DFT results

| Compound | Space group | Case | Functional | Remark | Volume [Å³ per atom] | experiment |
|---|---|---|---|---|---|---|
| LaGaSi | P-6m2 | - | DFT (PBEsol) | doubtful: two programs disagree under PBEsol | 22 | - |
| delafossite CuAlO2 | R-3m | +1% biaxial strain in the (10-10) plane | PET-OMat-S (machine-learned potential) | - | 10 | unstrained CuAlO2 (R-3m): volume 10.04 Å³/atom (diffraction) |
| SnGeO4 | I-4m2 | - | DFT (PBEsol) | - | 12 | - |
| Al4P3As | P-4m2 | - | DFT (PBEsol) | - | 21 | - |
| Nb3Ru | Fm-3m | at 5 GPa | OFR2 | - | 16 | - |
| Ba2GeO4 | Fddd | - | HSE06 hybrid DFT | - | 19 | - |
| LaCuGa | C2/m | - | r2SCAN meta-GGA | - | 22 | - |
| CdZn2Te3 | P3m1 | - | r2SCAN meta-GGA | - | 31 | - |
| LuScAu2O6 | P2/m | +1.5% biaxial strain in the (100) plane | DFT (PBEsol) | - | 14 | - |
| NbRhSn | F-43m | +0.75% uniaxial strain along [111] | PET-MAD-S 1.6 (machine-learned potential) | - | 20 | unstrained NbRhSn (F-43m): volume 19.21 Å³/atom (diffraction) |
| LiCoBr4 | I-4 | - | r2SCAN meta-GGA | - | 31 | - |
| Be2SnGeAs4 | I-4 | +2% equibiaxial strain in (001) | PET-OMat-S (machine-learned potential) | - | 22 | - |